Benchmark for C3H7MgNO7 (P212121)

### Volume
| source | value | notes |
|---|---|---|
| r2SCAN+rVV10 | 9.75 Å³/atom | calculated |
| lab | 10.13 Å³/atom | 293 K, diffraction |